DFT results

ScInGaN3 in P3m1 by PBEsol0 => theoretical band gap 3.55 eV
LaGa6 in Pm-3m by MS2 => theoretical band gap 0.00 eV
KYS$_2$ in R$\bar{3}$m, +0.75% equibiaxial strain in (0001) by HSE06@PBE => theoretical band gap 3.41 eV; vs measured: KYS2 (R-3m): band gap = 4.01 eV (doped, band edge in photoluminescence excitation)
K4Br3Cl in Pm-3m by HSE06 => theoretical band gap 5.72 eV
Föppl-structure lithium peroxide by GW (G0W0 from PBE) => theoretical band gap 5.31 eV; vs measured: optical gap = 3.0 eV (powder, 295 K, UV/Vis diffuse reflectance)
NiAgCu2 in P4/mmm by LDA => theoretical band gap 0.00 eV
B2 AuZn in Pm-3m, +1% uniaxial strain along [111], other dimensions held by PBE+D3 => theoretical band gap 0.00 eV; vs measured: unstrained AuZn (CsCl type, Pm-3m): band gap = 0 eV (a metal, no gap)
B$_2$AsSb in R3m, -0.75% [0001] uniaxial strain by mBJ => theoretical band gap 1.13 eV
fcc platinum, uniaxially strained by +4.5% along [110], zero transverse strain by LDA => theoretical band gap 0.00 eV; vs measured: unstrained Pt (Fm-3m): band gap = 0 eV (a metal, no gap)
rock-salt strontium oxide in Fm$\bar{3}$m, (001)-plane biaxial strain: -3%, cell clamped out of plane by PBEsol => theoretical band gap 3.07 eV; vs measured: unstrained SrO (Fm-3m): band gap = 5.8 eV
titanium difluoride (TiF$_2$) in Fm$\bar{3}$m by LDA => theoretical band gap 0.23 eV
Li2O in Fm-3m, at 3 GPa by GW (G0W0 from LDA) => theoretical band gap 7.78 eV; vs measured: Li2O (Fm-3m) at ambient pressure: band gap = 8.0 eV (single crystal)